| Formula | Symmetry | Case | Theory | Remark | Calculated band gap [eV] | lab value |
|---|---|---|---|---|---|---|
| W2CrTe4Se2 | P3m1, No. 156 | spins ferromagnetic | r2SCAN+rVV10 | - | 0.00 | - |
| CuIn4GaO8 | F-43m, No. 216 | - | r2SCAN | - | 0.00 | - |
| MgZr2Pt9 | P4/mmm, No. 123 | +1% biaxial strain in the (110) plane | HSEsol | - | 0.00 | - |
| SnAl2C | R-3m, No. 166 | - | HISS | - | 0.00 | - |
| silver difluoride | Immm, No. 71 | - | r2SCAN+rVV10 | - | 0.00 | AgF2 (alpha-AgF2, Pbca): band gap 2.2 eV (ceramic, spectroscopic ellipsometry) |
| W3Pt2Ni | P4/mmm, No. 123 | - | LDA | - | 0.00 | - |
| Ca2UAs2O10 | C2/m | - | HSE06 | - | 4.11 | - |
| ZrNb3AlN5 | Imm2, No. 44 | - | PBEsol | - | 0.00 | - |
| RbBrF2 | R-3m, No. 166 | on the lattice of CsBrF2 | SCAN | doubtful: it relaxed to a cell whose proportions differ from the given one's by over 8% | 3.57 | - |
| SrHgAs | P-6m2, No. 187 | on the lattice of SrAuAs | PBEsol | - | 0.00 | - |
| NiGa2P3 | Cm | - | PBEsol+DMFT | - | 0.00 | - |
| PbSnTe2 | P-1, No. 2 | - | HSE12 | - | 0.69 | - |